Simulation summary

- Sc2LuAlO6 (space group R3): RPBE calculated energy gap 4.41 eV
- Pb2ZrSnO6 (space group Amm2, orthorhombic), biaxial ε_∥ = -3%, (100) plane: SCAN calculated energy gap 3.07 eV
- KLiBi2O6 (space group R32): GW (G0W0 from PBE) calculated energy gap 0.75 eV
- chalcopyrite magnesium silicon nitride (space group I-42d, tetragonal): r²SCAN calculated energy gap 4.07 eV; vs measured: MgSiN2 (wurtzite-type superstructure, orthorhombic, Pna21): band gap = 5.6 eV (powder, X-ray absorption and emission spectroscopy)
- CoI2, sheet: PBE+U calculated energy gap 1.56 eV
- AgInPBr (space group I2_12_12_1, orthorhombic), at a pressure of 4 GPa: HSEsol calculated energy gap 1.41 eV
- rock-salt NaCl, uniaxial strain ∥ [001]: +2%: revPBE calculated energy gap 5.04 eV; vs measured: unstrained NaCl (NaCl structure, Fm-3m): band gap = 8.5 eV (approximate value)
- gamma-indium(II) selenide (space group R3m, rhombohedral): HSE06@PBE calculated energy gap 0.85 eV; vs measured: band gap = 1.29 eV (γ)
- GePb7 (space group P-43m): LDA calculated energy gap 0.00 eV
- BaTi2SnO6 (space group P4/mmm, tetragonal), cell parameters taken from SrTi2SnO6: PBEsol calculated energy gap 1.33 eV
- CSi11 (space group P3m1, trigonal): PBEsol calculated energy gap 0.00 eV
- Cs2NaInCl6 (space group Fm-3m), +0.8% biaxial strain in the (001) plane: HSE06@PBE calculated energy gap 4.53 eV; vs measured: unstrained Cs2NaInCl6 (Fm-3m): optical gap = 4.9 eV (powder, UV-vis absorption)
- Ga2AlAs3 (space group Imm2, orthorhombic), biaxial ε_∥ = +4.5%, (001) plane: PBEsol calculated energy gap 0.25 eV
- In4Te2SeS (space group Fmm2), +2% biaxial strain in the (010) plane, other dimensions held: PBE calculated energy gap 0.00 eV
- wurtzite aluminium antimonide: GW (G0W0 from PBE) calculated energy gap 1.66 eV; vs measured: AlSb (zincblende, F-43m): band gap = 1.62 eV
- ordered CdS0.5Se0.5 (space group Cm, monoclinic): revPBE+D3(BJ) calculated energy gap 1.01 eV
- NaLiTa2O6 (space group R3, rhombohedral), uniaxial strain ∥ [1-100]: +3%: PBE0@PBE (remark: doubtful: the k-points may have missed a band edge, or a crossing of bands) calculated energy gap 5.76 eV
- Rb2NaBiCl6 (space group P4/mmm), -1% biaxial strain in the (001) plane: LDA calculated energy gap 1.28 eV
- magnesium germanium nitride (space group R-3m, rhombohedral): HSE06 calculated energy gap 3.75 eV; vs measured: MgGeN2 (Pna21): band gap = 4.28 eV (film, optical transmittance)
- Cs2Sn2Cl3Br3 (space group Pmm2, orthorhombic): HSE06@PBE calculated energy gap 1.34 eV; vs measured: CsSnCl1.5Br1.5 (alloy, Pm-3m): band gap = 2.26 eV (diffuse reflectance)
- ordered Hf0.75Zr0.25O2 (space group P-42m, tetragonal), biaxial ε_∥ = +2.4%, (001) plane: HSE06@PBE calculated energy gap 5.92 eV
- ZrFeAuIn (space group P4mm): LDA calculated energy gap 0.00 eV
- NaCl-type caesium iodide, biaxial ε_∥ = +2%, (111) plane: PBE+D3(BJ) calculated energy gap 3.97 eV; vs measured: unstrained CsI (Pm-3m): band gap = 6.37 eV
- PdNi4 (space group R-3m, rhombohedral), ferromagnetic order: PBE calculated energy gap 0.00 eV